Crystal  Space group  observed  Functional  Result
AuZn2Ga  P21/m  -  DFT (r2SCAN)  Au 5d electron count per atom (filled states) 9.7; occupied Au 5d band center relative to the Fermi level -5.41 eV; Zn 3d electron count per atom (filled states) 10; occupied Zn 3d band center relative to the Fermi level -7.65 eV; Ga 4s electron count per atom (filled states) 1.5; occupied Ga 4s band center relative to the Fermi level -6.39 eV
tetragonal Pt₁₂AgZn₃  P4/mmm  -  DFT (r2SCAN)  ε1 at 633 nm -13; imaginary part of the dielectric function at 633 nm 23
monoclinic Y₃Ag₄Al₂  C2/m  -  DFT (r2SCAN)  unscreened plasma energy of the conduction electrons 3.81 eV; minimum Drude plasma frequency over polarization directions 3.25 eV; lowest plasmon frequency 12.07 eV; plasmonic FOM (−Re ε/Im ε) at 633 nm 0.79; solar absorptivity of the opaque material 37 %; fraction of daylight transmitted by a 10-nm-thick film 44 %
rhombohedral HfS₂  R-3m  HfS2 (1T octahedral layered, P-3m1): band gap = 1.96 eV  GW (G0W0@r²SCAN)  calculated minimum direct band gap 3.05 eV; renormalisation factor Z at the valence-band maximum 0.76; Z factor at the conduction band edge 0.78; calculated Eg^SOC 2.14 eV; calculated smallest direct gap including spin–orbit coupling (SOC) 3.05 eV
CsV4Se8O24Cl  I4  -  r²SCAN+U  μ_V 0.72 μB
orthorhombic Ba₃Pt₂Zn₉  Immm  -  DFT (r2SCAN)  ħω_p 3.96 eV; Fermi-surface rms average of vF 5.25 ×10⁵ m/s; ρ·λ 18.0 ×10⁻¹⁶ Ω m²; lowest free-carrier plasma energy 2.83 eV; ωp,max 4.70 eV; product of bulk resistivity and mean free path (ρ0λ) along the optimal axis 14.5 ×10⁻¹⁶ Ω m²
Ti5N3H2  R-3m  -  DFT (r2SCAN)  DOS(EF) 0.47 per eV per atom
monoclinic SiH₃F  P2₁/c  -  r²SCAN+rVV10 shifted to the HSE06 gap  photon energy hν at the 1 per micron onset of direct absorption 7.69 eV; calculated absorption threshold measured from the band-gap energy 0.46 eV; photon energy hν at the 10 per micron onset of direct absorption 8.21 eV; direct contribution to the absorption coefficient at 589 nm 0.00 per μm; η_max of an ideal 0.5 μm thick solar cell (direct transitions only) 0.0 %